Sc4Se3Te3 in R-3m, #166, under biaxial strain of +1.5% in the (0001) plane by r2SCAN+D3(BJ) -> harmonic average of the effective mass of holes over crystal directions 0.348 m_e, strain energy 3.750 meV per atom, average of the two in-plane principal stresses (tension taken as positive) 1.534 GPa
VPt3Se4Te4 in P3m1, spins alternating (0001) planes by HSE06+D3(BJ) -> theoretical Eg 0.00 eV
PtPd3 in Cmmm by DFT-HSE06 -> mean atomic volume 14.9 A^3/atom
MgHgSe2 in Cc, #9 by DFT-HSE06 -> mean atomic volume 27.8 A^3/atom
Tl2ZnF4 in I4/mmm, #139 by DFT-HSE06 -> cell parameter a 4.151 Å, c-axis length 14.19 Å, mass density 7.473 g/cm^3, mean NN distance 2.293 Å, min. Tl–1NN distance 2.936 Å, longest Tl–X distance (X = first-shell neighbor) 2.998 Å [experiment: a = 4.105, c = 14.1 Å (K2NiF4 type)]
W8Zn in I4/mmm, #139 by DFT-r2SCAN -> density of states within about 0.2 eV of the Fermi energy 0.729 states/eV per atom
VGe2 in I4/mmm, #139 by DFT-PBEsol -> density of states within about 0.2 eV of the Fermi energy 0.425 states/eV per atom, mean magnitude of the group velocity on the Fermi surface 4.856 10⁵ m/s
SnGeS3 in P-31m, #162 by r2SCAN+rVV10 -> mean atomic volume 22.9 A^3/atom [experiment: SnGeS3 (P21/c): volume 24.47 Å³/atom (diffraction)]
NiIr2Si2 in P-3m1 by DFT-HSE06 -> lowest ω_opt(Γ) (< 0 if imaginary) 119.0 cm-1
C10H10F6IN2P in C2/m, #12 by r2SCAN+D3(BJ) (remark: doubtful) -> harmonic average of the effective mass of holes over crystal directions 1.663 m_e
ZnSiPBi in Cc, #9 by DFT-r2SCAN -> theoretical smallest direct gap 0.766 eV
BeHg4Se5 in I-4, #82, under biaxial strain of +1.6% in the (100) plane by DFT-r2SCAN -> strain energy 2.451 meV per atom, average of the two in-plane principal stresses (tension taken as positive) 0.920 GPa